First-principles data

Calculations on Sc4IrNi2Zn (R-3m) (-0.5% uniaxial strain along [1-100]) with DFT-PBEsol yield an atomic volume of 16.2 Å³/atom.
Calculations on tetragonal CBr4 (carbon tetrabromide) (I-42m) with r²SCAN+D3(BJ) yield an electron band mass of 1.23 m_0.
Calculations on rhombohedral CaPd4O8 (R-3m) with DFT (LDA) yield a DOS within ~0.4 eV of EF of 0.762 states/eV per atom.
Calculations on tetragonal FeAs (iron arsenide) (I4_1md) with MS1 yield a reflectivity at 589 nm of 48.42 %, a refractive index at 589 nm of 3.848, an imaginary refractive index (589 nm) of 2.518, a refractive index at 193 nm of 1.400 and an imaginary refractive index (193 nm) of 2.878.
Calculations on orthorhombic UCr2 (Imma) with DFT-PBEsol yield a density of 13.17 g/cc, an average nearest-neighbor distance of 2.506 Å, a unit-cell parameter a of 4.513 Å, a b-axis length of 5.373 Å, a c-axis lattice parameter of 7.111 Å and an average distance from the Cr site to the atoms in its nearest-neighbour shell of 2.636 Å.
Calculations on monoclinic Ni5AgCu4In2 (Cm) with DFT-r2SCAN yield a ⟨d⟩ from the In site to its 14 NNs of 2.733 Å.
Calculations on CaAt2 (P-3m1) (+2% biaxial strain in the (0001) plane) with rev-vdW-DF2 yield a reciprocal of the direction-averaged inverse hole effective mass of 0.485 m_0, an elastic strain energy of 3.116 meV per atom and an average in-plane stress (σxx + σyy)/2 (tensile > 0) of 0.577 GPa.
Calculations on Cd2In3MnS8 (R-3m) with DFT-r2SCAN yield a density of 4.643 g/cc, an average nearest-neighbor distance of 2.534 Å, a unit-cell parameter a of 7.669 Å, a c-axis lattice parameter of 18.55 Å and a ⟨d⟩ from the Cd site to its 4 NNs of 2.538 Å.
Calculations on tetragonal Zr5In2Sn (I4/mmm) with DFT-r2SCAN yield a unit-cell parameter a of 4.456 Å, a c-axis lattice parameter of 17.86 Å, a density of 7.532 g/cc and an average nearest-neighbor distance of 3.149 Å.
Calculations on TiPd3 (Pmmn) (+3% biaxial strain in the (001) plane, other dimensions held) with MEAM (force field) yield an elastic strain energy of 30.38 meV per atom and an average in-plane stress (σxx + σyy)/2 (tensile > 0) of 9.980 GPa.
With DFT-r2SCAN, we obtain for rhombohedral K3RbMgP2 (R3m) an electron band mass of 0.26 m_0.
Calculations on orthorhombic MnFe3Ni8 (Fmmm) (sheared by +1.5% between the [001] and [010] axes) with DFT-HSE06 yield a theoretical band-gap energy of 0.00 eV.
With DFT-r2SCAN, we obtain for Hf2GaC (R3m) (at 2 GPa) an atomic volume of 16.0 Å³/atom.
With DFT-r2SCAN, we obtain for monoclinic MgSn2Se3 (C2/c) an atomic volume of 25.4 Å³/atom.
Calculations on hexagonal Nb2RuTi3 (P6_3/mmc) with DFT-PBEsol yield a C33 of 286.7 GPa, a C44 of 65.05 GPa, a Poisson's ratio (Voigt–Reuss–Hill average) of 0.319, a longitudinal acoustic velocity (polycrystalline average) of 6.059 km/s, a transverse sound velocity vt of the polycrystalline aggregate of 3.125 km/s and an elastic-constant Debye temperature TD of 411.1 K.
Calculations on tetragonal MnFe5Al4 (P4/mmm) with PET-OMat-S (machine-learned potential) yield a compression modulus of 173 GPa.
With MACE-MPA-0 (machine-learned potential), we obtain for tetragonal CrRuIr2 (P4/mmm) an atomic volume of 13.9 Å³/atom.
With rev-vdW-DF2, we obtain for rhombohedral Cu3TaS3Te (R3m) (+2% [1-100] uniaxial strain) a reciprocal of the direction-averaged inverse hole effective mass of 0.654 m_0.
With DFT-PBEsol, we obtain for BeCd5Te6 (P3m1) a formation energy per atom of -0.32 eV per atom.
With DFT-HSE06, we obtain for orthorhombic ordered Cd2Se0.5S0.5Po (Fmm2) a theoretical band-gap energy of 0.50 eV.
With DFT-HSE06, we obtain for BaMnSb2O8 (C2/m) (spins up-up-down) a largest atomic spin magnetic moment of 2.932 μ_B and an energy relative to the ferromagnetically initialized state of -2.102 meV per Mn atom.
Calculations on hexagonal Hf3Zr3CoSb2 (P-62m) with DFT (LDA) yield a formation energy per atom of -0.64 eV per atom.
Calculations on monoclinic GeH2Cl2 (C2/m) with r²SCANh+SOC yield a theoretical direct band gap of 3.969 eV.
Calculations on Cu3PSe4 (I-42m) with DFT (LDA) yield an atomic volume of 19.5 Å³/atom. In the lab, Cu3PSe4 (Pmn21) shows a volume of 20.39 Å³/atom (diffraction).
Calculations on cubic Mn3Si (trimanganese silicide) (Fm-3m) (+0.5% [111] uniaxial strain) with DFT (LDA) yield a magnetization M of 0.36 μB/atom.
With HISS+SOC, we obtain for hexagonal V6CuTeSe (P-6) a theoretical band-gap energy of 0.00 eV.
With PBEsol+DMFT, we obtain for cubic CsCoBr3 (Pm-3m) (remark: not the ground state; doubtful: the run may have ended in a false, metastable or unconverged electronic or spin state) a theoretical band-gap energy of 2.54 eV.
Calculations on monoclinic BaRuN3 (C2/m) with PET-OMAD-S (machine-learned potential) (remark: without LO-TO splitting) yield a maximum zone-center phonon frequency (no LO-TO splitting) of 1691 cm-1.
Calculations on tetragonal TiZnCd2 (P4/mmm) (cell parameters taken from TiZnIn2) with DFT-r2SCAN (remark: doubtful: differences from other cells or methods may come from unequal k-meshes, smearings or other settings) yield a C44 of 56.19 GPa.
With revM06, we obtain for triclinic C18H4F4N4S4 (P-1) (at 2 GPa) a theoretical direct band gap of 3.640 eV.
Calculations on triclinic ordered RhAl0.5In0.5O4 (P-1) with DFT-r2SCAN yield a formation energy per atom of -1.46 eV per atom.
With r²SCAN+D3(BJ), we obtain for trigonal Bi2Sb4SeTe8 (P3m1) (sheared by +4.5% between the [1-100] and [11-20] axes) an elastic strain energy of 5.618 meV per atom and a shearing stress of 1.217 GPa.